HSE06 run on antiperovskite Sc3InN (space group Pm-3m), +2.4% biaxial strain in the (111) plane finished: computed VBM–CBM gap = 0.00 eV
GGA-PBEsol run on NaTbSe2 (space group R-3m, no. 166), (11-20)-plane biaxial strain: -1.5% finished: mean atomic volume = 24.6 Å3/atom
GGA-PBEsol run on SrZnSi2O6 (space group R-3, no. 148) finished: formation energy per atom = -2.56 eV per atom
HSE06+D3(BJ) run on As2SSe2 (space group C2/m, no. 12), at a pressure of 2 GPa finished: conduction-band effective mass = 0.15 mₑ
LAK run on TaFe6Ga (space group P4/mmm) (remark: doubtful: it includes the strain energy of another functional's geometry) finished: formation energy per atom = 0.20 eV per atom
MACE-MPA-0 (machine-learned potential) run on InAlO3 (space group R3c, no. 161), lattice parameters set to BiAlO3 values finished: bulk modulus B_0 = 106 GPa
r²SCAN run on HfMo3C2N2 (space group R-3m, no. 166) finished: minimum optical phonon frequency ω_min at the Γ point (imaginary modes negative) = -61.16 1/cm
HSE06 run on Cs2SiF6 (space group Fm-3m, no. 225), (111)-plane biaxial strain: -1% finished: a = 8.978 Å, volumetric mass density = 3.745 g/cm3, average distance from each atom to its closest neighbor = 2.032 Å, shortest Si–X distance (X in the first shell) = 1.697 Å, longest Si–X distance (X = first-shell neighbor) = 1.697 Å, strain along the (111) plane normal = 0.980 % [experiment: unstrained Cs2SiF6 (Fm-3m): a = 8.919 Å (298 K, powder X-ray diffractometer)]
GGA-PBEsol run on PtLi8 (space group I4/mmm, no. 139), (001)-plane biaxial strain: -3.6% finished: mean atomic volume = 16.2 Å3/atom
PET-MAD-S 1.6 (machine-learned potential) run on M'-LuTaO4, (100)-plane biaxial strain: +1% finished: mean atomic volume = 12.0 Å3/atom [experiment: unstrained LuTaO4 (P2/c): volume 11.92 Å³/atom (diffraction)]
PET-OMat-S (machine-learned potential) run on YNi2Ga (space group P63/mmc, no. 194) finished: formation energy per atom = -0.56 eV per atom
rMS-RPBEl run on TiNi6Pb (space group P4/mmm, no. 123) finished: mean atomic volume = 12.5 Å3/atom
HSE06 run on Hf3ZrSb4O2 (space group Amm2) finished: computed VBM–CBM gap = 0.00 eV
PET-OMAD-S (machine-learned potential) run on MgAg2SiTeSe3 (space group Cm, no. 8), Cm chemical order, 50% hetero-pairs finished: formation energy per atom = -0.32 eV per atom
LDA run on Na3TaSe3Te (space group Cmc21) finished: computed lowest direct bandgap = 1.196 eV
r²SCAN run on tetragonal AgInSe2, +0.8% axial strain in the [001] direction finished: strong optical absorption onset E_onset at 10 μm⁻¹ = 1.966 eV, reflectance at 589 nm = 27.12 %, real refractive index (589 nm) = 3.063, k at 589 nm = 0.552, real refractive index (193 nm) = 2.103, k at 193 nm = 2.025 [experiment: unstrained AgInSe2 (chalcopyrite, I-42d): refractive index 2.62 (at 10600 nm)]